{"compound": "ordered Cs₃Au₂Br₀.₅Cl₀.₅", "space_group": "I4/mmm", "method": "r2SCAN+D3(BJ)", "average volume per atom [Å3/atom]": 38}
{"compound": "Hg₃SSe₂", "space_group": "Imm2", "method": "DFT (r2SCAN)", "average volume per atom [Å3/atom]": 28}
{"compound": "Li2PbGeS4", "space_group": "I-42m", "system": "+1.2% uniaxial strain along [001]", "method": "PET-OMAD-S (machine-learned potential)", "average volume per atom [Å3/atom]": 20}
{"compound": "Ca2NI", "space_group": "P63/mmc", "system": "at 0.5 GPa", "method": "CHGNet 0.3.0 (machine-learned potential)", "average volume per atom [Å3/atom]": 23}
{"compound": "skippenite (Bi₂Se₂Te)", "space_group": "R3̄m", "system": "(0001) in-plane biaxial strain of -1.5%", "experiment": "unstrained Bi2Se2Te (R-3m): volume = 29.43 Å³/atom (diffraction)", "method": "SCAN+rVV10", "average volume per atom [Å3/atom]": 30}
{"compound": "ScHf5", "space_group": "P-62m", "method": "hybrid DFT (HSE06)", "average volume per atom [Å3/atom]": 23}
{"compound": "LiNSeSr₂", "space_group": "P4/mmm", "method": "MS2", "average volume per atom [Å3/atom]": 22}
{"compound": "CaGe2Te3", "space_group": "Immm", "method": "DFT (PBEsol)", "average volume per atom [Å3/atom]": 28}
{"compound": "Hf2GeN", "space_group": "P63/mmc", "method": "hybrid DFT (HSE06)", "average volume per atom [Å3/atom]": 15}
{"compound": "Cu₃In₂O₆Sc", "space_group": "C2/m", "method": "PET-OMat-S (machine-learned potential)", "average volume per atom [Å3/atom]": 14}
{"compound": "ordered Cs₁.₅K₀.₅S", "space_group": "P4̄m2", "method": "r2SCAN-L", "average volume per atom [Å3/atom]": 42}
{"compound": "MgZnYSi2", "space_group": "Pmmm", "method": "DFT (r2SCAN)", "average volume per atom [Å3/atom]": 19}